Within PBE0@PBE, zinc(II) chloride (#33) is found to have a theoretical minimum direct energy gap of 6.414 eV.
When bulk AlSb (F-43m) is measured, the smallest direct gap is 2.3 eV (300 K). aluminium antimonide (110) (#216) (6.5 Å film) was studied in DFT (PBE) (remark: doubtful: the gap is so narrow that the bands may be crossed or inverted), where its theoretical minimum direct energy gap equals 0.482 eV.
In experiments on AlN (F-43m), the smallest direct gap is 5.93 eV (film, spectroscopic ellipsometry). Within r²SCAN+rVV10, 3C-aluminium nitride (110) (4.6 Å film) is found to have a theoretical minimum direct energy gap of 2.709 eV.
A sheet of SnPt2S3Se3 (Cm) (1 layer) was studied in PBE+D3(BJ), where its theoretical minimum direct energy gap equals 1.414 eV.
yttrium hafnate (010) (#12) (9.4 Å film) was studied in DFT (r2SCAN), where its theoretical minimum direct energy gap equals 4.222 eV.
The (001) surface of ZrOS (P213) (11.5 Å film) was studied in HSE06@PBE, where its theoretical minimum direct energy gap equals 3.237 eV.
Measurements on bulk AlP (cubic, F-43m) find a smallest direct gap of 3.6 eV (4.2 K, at Γ point). Within PBE+D3(BJ), wurtzite aluminum monophosphide (10$\bar{1}$0) (#186) (10.0 Å film) is found to have a theoretical minimum direct energy gap of 1.950 eV.
Measurements on bulk RuP4 (h, triclinic, P-1) find a band gap of 0.64 eV (powder, 400 to 550 K, thermal gap, twice the resistivity activation energy, resistivity vs temperature). beta-ruthenium tetraphosphide (010) (13.2 Å film) was studied in PBE0@PBE, where its theoretical minimum direct energy gap equals 1.690 eV.